Calculations on B4 ZnO with DFT (PBEsol) yield an atomic volume of 11.9 Å³/atom. In the lab, ZnO (P63mc) shows a volume of 11.90 Å³/atom (293 K, diffraction).
With vdW-DF3-opt2, we obtain for Sr2RhCoSi2 (No. 115) an atomic volume of 22.9 Å³/atom.
Calculations on ordered AgBr0.5I0.5 (No. 123) with DFT-LDA yield an atomic volume of 23.9 Å³/atom.
Calculations on Y4PbPTe2 (No. 74) with BEEF-vdW yield an atomic volume of 28.6 Å³/atom.
Calculations on Zr2Co3NiSi4 (No. 115) with DFT-LDA yield an atomic volume of 12.9 Å³/atom.
Calculations on SrCa3Mg4 (P4/mmm) with PBEsol+U yield an atomic volume of 31.5 Å³/atom.
With PET-MAD-S 1.6+D3(BJ) (machine-learned potential), we obtain for CaAt2 (No. 164) an atomic volume of 41.9 Å³/atom.
Calculations on MnCo2Sn (Fm-3m) (+2% uniaxial strain along [110]) with PET-OMat-S (machine-learned potential) yield an atomic volume of 13.5 Å³/atom. As measured, unstrained MnCo2Sn (Fm-3m) has a volume of 13.57 Å³/atom (diffraction).
With PET-MAD-S 1.6 (machine-learned potential), we obtain for NbCr3Al2C2 (P3m1) (-1% biaxial strain in the (0001) plane) an atomic volume of 11.8 Å³/atom.
With vdW-DF-C09, we obtain for AgHgAl2O4 (P-6m2) an atomic volume of 11.7 Å³/atom.
Calculations on BeHg2Zn2Se5 (No. 160) with DFT (PBEsol) yield an atomic volume of 23.7 Å³/atom.
Calculations on Ga3In4As4Sb3 (No. 160) (external pressure of 4 GPa) with DFT (PBEsol) yield an atomic volume of 26.6 Å³/atom.
Calculations on Zr2PdS6 (No. 2) with SevenNet-0+D3(BJ) (machine-learned potential) (remark: doubtful: it relaxed to a cell whose proportions differ from the given one's by over 8%) yield an atomic volume of 18.9 Å³/atom.
With r2SCAN meta-GGA, we obtain for BiMoN3 (No. 40) (+2% [100] uniaxial strain) an atomic volume of 15.7 Å³/atom.
With r2SCAN meta-GGA, we obtain for ordered Cu2HgSi0.5Ge0.5S2Se2 (No. 1) (external pressure of 4 GPa) an atomic volume of 20.1 Å³/atom.
Calculations on Ga3NSb2 (No. 156) with OFR2 yield an atomic volume of 22.5 Å³/atom.
With AM05, we obtain for U2N2Se (No. 164) an atomic volume of 16.4 Å³/atom.
Calculations on CdTe (R3m) with PET-OMat-S (machine-learned potential) yield an atomic volume of 36.4 Å³/atom. When CdTe (F-43m) is measured, the volume is 34.01 Å³/atom (diffraction).
Calculations on CoGeNi2Si4 (Pmm2) with DFT (PBEsol) yield an atomic volume of 12.7 Å³/atom.
Calculations on Ir4CuAl3 (No. 47) with SevenNet-0 (machine-learned potential) yield an atomic volume of 13.8 Å³/atom.
With DFT (PBEsol), we obtain for Mg4CuPdGe2 (No. 187) (+2% [1-100] uniaxial strain) an atomic volume of 17.6 Å³/atom.
Calculations on RbYIn2Br6 (No. 146) with SevenNet-l3i5 (machine-learned potential) yield an atomic volume of 42.6 Å³/atom.
Calculations on W3Se2Te4 (P3m1) (-0.8% uniaxial strain along [1-100]) with r2SCAN+rVV10 yield an atomic volume of 24.6 Å³/atom.
Calculations on TiSnTaS6 (No. 156) (-0.5% [11-20] uniaxial strain) with r2SCAN+D3(BJ) yield an atomic volume of 20.4 Å³/atom.
With EAM (force field), we obtain for Pt7Co (No. 139) (remark: not the ground state) an atomic volume of 14.5 Å³/atom.
With PET-OMat-S (machine-learned potential), we obtain for SrAu2ZnSn (No. 5) an atomic volume of 24.1 Å³/atom.
Calculations on Pb4CdS3Se2 (No. 160) with DFT (PBEsol) yield an atomic volume of 25.4 Å³/atom.
Calculations on Cs2NiTeO6 (No. 164) (external pressure of 8 GPa) with r2SCAN meta-GGA yield an atomic volume of 15.6 Å³/atom.
With r2SCAN+rVV10, we obtain for ZrGaNi6 (No. 123) an atomic volume of 11.8 Å³/atom.
With DFT (PBEsol), we obtain for Mn3CoIn4 (P4/mmm) an atomic volume of 16.0 Å³/atom.
With HSE06 hybrid DFT, we obtain for CdHg3Mg4S2Se6 (Cm) (+2% uniaxial strain along [010]) an atomic volume of 27.1 Å³/atom.
With PET-OMat-S (machine-learned potential), we obtain for Mg4ZrAg5 (No. 123) (remark: doubtful: it relaxed to a cell whose proportions differ from the given one's by over 8%) an atomic volume of 18.9 Å³/atom.